How well do first-principles methods describe K2H7P3O9 (P-1)?

Density. Calculations give 2.04 g/cm³ with DFT-r2SCAN. Experiment gives 2 g/cm³ (triclinic, single crystal).

Volume. Calculations give 12.5 Å³/atom with DFT-r2SCAN. In the lab it is 12.63 Å³/atom (diffraction).